PBEsol run on FeMn3 in Pm-3m finished: formation energy = 0.00 eV atom⁻¹
r²SCAN run on ZrAsBr in P3m1, two-dimensional crystal, 1 monolayer (remark: doubtful) finished: harmonic average of the effective mass of holes over crystal directions = 0.854 m_0
PBE run on ordered GeS0.5Se0.5, neutral germanium vacancy defect (next to 2 S and 1 Se) in a sheet, cell size N_atoms = 32 finished: separation of the outermost nuclei along the surface normal = 2.873 Å, mean outward relaxation of the nearest neighbours around the defect = 0.319 Å, displacement d_max of the most displaced host atom = 0.354 Å
PBEsol run on Sn4Ni3 in C2/m finished: unit-cell parameter a = 12.11 Å, unit-cell parameter b = 4.038 Å, c-axis length = 5.185 Å, calculated density = 8.839 g/cm^3, avg. NN distance r_NN = 2.570 Å, conventional unit-cell parameter β = 105.3 deg [expt.: a = 12.214, b = 4.06, c = 5.219 Å (diffraction, on the paper's own axes), density = 8.64 g/cm³]
r²SCAN run on Ga2Se2S in P1, arsenic substituting for selenium (site 1 of 4), dopant: As, 25% (remark: doubtful: the moment doesn't fit the electron count, so bands are partly filled on this k-mesh) finished: computed widest band gap in the vicinity of the Fermi level = 1.036 eV, computed E_LUMO − E_HOMO = 0.000 eV
PBE run on CuNiCoRu(100) in I-4m2, 7.1 Å slab finished: work function = 5.00 eV
revTPSS run on cubic CdF2(111), 15.6 Å slab (remark: doubtful: it includes the strain energy of another functional's geometry) finished: surface formation energy = 0.32 J m-2
PBE run on rutile MoO2 in P42/mnm finished: net magnetic moment μ = 0.64 Bohr magnetons per atom